Computed values

crystal	symmetry	case	functional	remark	result	measured
BiNiZr	Cmcm	-	SCAN+rVV10	-	calculated band gap 0.00 eV	-
tetragonal calcium tungstate	-	-	DFT (PBEsol)	-	median energy of the optical transitions 8.036 eV	-
ordered BaGeAs0.5P1.5	C2	uniaxial [001] strain of -0.8%	hybrid DFT (HSE06)	-	calculated smallest direct gap 1.478 eV; energy relative to the unstrained cell 0.440 meV/atom; uniaxial stress, positive in tension -0.633 GPa	-
LiCrO2	C2/m	-	DFT (r2SCAN)	doubtful: it includes the strain energy of another functional's geometry	formation energy -2.45 eV per atom	-
alpha-ruthenocene (C10H10Ru)	-	-	LAK	-	hole mass (harmonic mean over directions) 4.965 m_e	-
Ga2RuIr	Fm-3m	-	DFT (r2SCAN)	-	volume 13.6 Å³ per atom	-
LiSb3O4Br2	Amm2	+2% biaxial strain parallel to (100)	MACE-MPA-0 (machine-learned potential)	-	volume 19.0 Å³ per atom	-
Nb2RuCu	P4/mmm	-	PET-OMat-S (machine-learned potential)	-	lowest optical phonon at the zone centre (negative if imaginary) 45.93 cm⁻¹	-
SnSi7C3Ge5	R3m	+1.5% shear strain between [1-100] and [11-20]	DFT (r2SCAN)	-	density of states within about 0.4 eV of the Fermi level 0.087 states/eV per atom; energy relative to the unstrained cell 0.774 meV/atom; shear stress 0.898 GPa	-
Co3Cr	Pmmn	-	MS-B86bl	doubtful	magnetic moment 0.38 μB per atom	-
Mg2Cd3AgCu2	C222	-	rSCAN	-	density of states within about 0.2 eV of the Fermi level 0.218 states/eV per atom	-
SrLaRu2Ge2	P4mm	-	hybrid DFT (HSE06)	-	volume 22.9 Å³ per atom	-
C3H3IO2	Cmce	at 2 GPa	HSE06+D3(BJ)	-	volume 11.7 Å³ per atom	C3H3IO2 (Cmce) at ambient pressure: volume 13.97 Å³/atom (213 K, diffraction)
AlAg4Sc5	P4/mmm	-	DFT-LDA	without LO-TO splitting	highest zone-center phonon 279 cm⁻¹	-
BiAc2Li4Cs2Sb3	Cm	-	SOGGA	-	volume 32.7 Å³ per atom	-
PtCoFeMn	I-4m2	-	SevenNet-l3i5 (machine-learned potential)	not the ground state; doubtful: it relaxed to a cell whose proportions differ from the given one's by over 8%	formation energy -0.19 eV per atom	-